Within GGA-PBEsol, CaCdMg2Te4 (#8) is found to have a volume of 35.9 A^3/atom.
Within GGA-PBEsol, F3Li2Na (#139) is found to have a volume of 9.9 A^3/atom.
Ge3Si5 (Cmm2) (-0.8% uniaxial strain along [010]) was studied in GFN1-xTB (tight binding), where its volume equals 22.7 A^3/atom.
Within GGA-PBEsol, Mg2ScPO2 (I4/mmm) is found to have a volume of 13.4 A^3/atom.
Within MACE-MPA-0 (machine-learned potential), FePtNi6 (P4/mmm) is found to have a volume of 11.7 A^3/atom.
Within PET-OMAD-S (machine-learned potential), Si4Sn (#166) is found to have a volume of 22.6 A^3/atom.
Experiment gives CuScO2 (R-3m) at ambient pressure a volume of 12.75 Å³/atom (diffraction). Within PET-OMat-S (machine-learned potential), delafossite CuScO2 (R-3m) (at 6 GPa) is found to have a volume of 12.7 A^3/atom.
Within SevenNet-l3i5 (machine-learned potential), AlGaIn2Sb4 (#25) (+2% (001) biaxial strain) is found to have a volume of 33.7 A^3/atom.
SnGe (P63mc) (+1.2% biaxial strain in the (11-20) plane) was studied in PET-OMAD-S (machine-learned potential), where its volume equals 29.0 A^3/atom.
Within PET-OMat-S (machine-learned potential), HfO4Ti (#12) (+3% (010) biaxial strain) is found to have a volume of 13.5 A^3/atom.
As2B3In2N3 (#8) (at a pressure of 5 GPa) was studied in PET-OMAD-S (machine-learned potential), where its volume equals 12.6 A^3/atom.
Within MEAM (force field), Fe3Mn (#12) (remark: doubtful) is found to have a volume of 11.9 A^3/atom.